[r²SCAN] Sc3InN4 in Cmmm, neutral Sc vacancy (site 2 of 2), supercell size: 32 atoms, reference: pure elements (remark: doubtful: it includes the strain energy of another functional's geometry): E_f = 9.82 eV
[revPBE] HfSiO4 (100) in Pmn21, 8.9-Å-thick slab: electron affinity (EA) = 2.13 eV
[HSE06@PBE] TlInS2-II in R-3m, (11-20) surface, 7.7 Å film: electron affinity (EA) = 4.32 eV
[MACE-MPA-0 (machine-learned potential)] Sn2HfGeSi2N8 in Pm, neutral N vacancy (site 5 of 8), supercell size: 28 atoms, reference: pure elements: E_f = 1.29 eV
[DFT-LDA] V2InC in P63/mmc, with +1.5% equibiaxial strain parallel to (0001) in the ordered crystal's frame: DOS within ~0.4 eV of E_F = 0.704 states/eV per atom
[PBE0@PBE] Hf3Se5S in P31m, sheet, 1 layer: electron affinity (EA) = 4.24 eV
[GGA-PBE] CaCuF4 in I4/mcm: unit cell dimension a = 5.493 Å, c lattice constant = 10.43 Å; vs measured: a = 5.377, c = 10.32 Å (diffraction)
[DFT-LDA] Ti4VN5 in Immm: DOS within ~0.2 eV of E_F = 0.517 states/eV per atom
[r²SCAN] NiAl in Pmmn, (001) surface, 10.2 Å film: vacuum work function = 3.87 eV; vs measured: NiAl (CsCl structure (B2), Pm-3m): work function = 4.81 eV ((110) face, photoemission low-energy cutoff)
[PBE+D3(BJ)] NbS2 in Cm: unit cell dimension a = 5.718 Å, b = 3.301 Å, c lattice constant = 6.177 Å, calculated density = 4.702 g/cc, average nearest-neighbor distance = 2.464 Å, avg. distance from S to its 3 NNs = 2.465 Å; vs measured: NbS2 (phase not stated): density = 4.4 g/cm³
[PBE+D4] θ-Al2Cu in I4/mcm: DOS within ~0.2 eV of E_F = 0.344 states/eV per atom
[r²SCAN] MgSnO2 (010) in P21/m, 5.3-Å-thick slab: ionization energy = 4.66 eV